Experimentally, MnGe (B20, P213) has an ordered moment of 1.81 μB (for Mn, neutron powder diffraction). With HSE06, we obtain for manganese monogermanide [#191] (spin-polarized, FM) an electronic DOS in a window of about ±0.4 eV centered on the Fermi energy of 0.381 states/eV per atom, a spin polarization P close to the Fermi level of -13.18 % and a highest spin magnetic moment among all atomic sites of 4.126 μB.

Calculations on Ti5MoFe6 [Immm] (+2.4% uniaxial strain along [100]) with PBEsol yield an electronic DOS in a window of about ±0.4 eV centered on the Fermi energy of 0.852 states/eV per atom, a spin polarization P close to the Fermi level of 31.53 %, a highest spin magnetic moment among all atomic sites of 0.555 μB, an elastic strain energy of 4.176 meV atom⁻¹ and a σ_uniaxial (tensile > 0) of 4.875 GPa.

Calculations on Sc4AsTeSe3 [#2] (P-1-ordered, unlike-pair fraction 44%) with r2SCAN+SOC yield an electronic DOS in a window of about ±0.4 eV centered on the Fermi energy of 0.356 states/eV per atom.

Calculations on Ta5Nb5Mn2 [Pmmm] with OFR2 yield an electronic DOS in a window of about ±0.4 eV centered on the Fermi energy of 1.040 states/eV per atom.

With r2SCAN+rVV10, we obtain for Nb2SnReSe8 [Cm] (+2.25% uniaxial strain along [010], other dimensions held) (remark: doubtful: the average over energy may be far from the value at the Fermi level itself, and can even change the other way) an electronic DOS in a window of about ±0.4 eV centered on the Fermi energy of 0.363 states/eV per atom.

With PBEsol+SOC, we obtain for Na3Li3Zn2NiO6 [#157] (remark: doubtful: the average over energy may be far from the value at the Fermi level itself, and can even change the other way) an electronic DOS in a window of about ±0.4 eV centered on the Fermi energy of 0.254 states/eV per atom.

Calculations on Cr6FeCoB4 [Amm2] (+1.6% biaxial strain in the (001) plane, other dimensions held) with r2SCAN yield an electronic DOS in a window of about ±0.4 eV centered on the Fermi energy of 0.738 states/eV per atom, an elastic strain energy of 10.31 meV atom⁻¹ and a ⟨σ_∥⟩ (tension positive) of 11.25 GPa.

Calculations on NiAsO2 [#1] (spin-polarized, FM) with PBEsol yield an electronic DOS in a window of about ±0.4 eV centered on the Fermi energy of 0.400 states/eV per atom, a spin polarization P close to the Fermi level of -19.04 % and a highest spin magnetic moment among all atomic sites of 0.801 μB.

Calculations on VTi5C6 [#12] with SCAN yield an electronic DOS in a window of about ±0.4 eV centered on the Fermi energy of 0.240 states/eV per atom.

With PBEsol, we obtain for LaCo12 [#139] an electronic DOS in a window of about ±0.4 eV centered on the Fermi energy of 1.242 states/eV per atom, a spin polarization P close to the Fermi level of -65.55 % and a highest spin magnetic moment among all atomic sites of 1.664 μB.

With WC, we obtain for ZrCr6Ge6 [#191] an electronic DOS in a window of about ±0.4 eV centered on the Fermi energy of 0.851 states/eV per atom.

Calculations on ZrNi2Ge3 [#139] with BEEF-vdW yield an electronic DOS in a window of about ±0.4 eV centered on the Fermi energy of 0.419 states/eV per atom.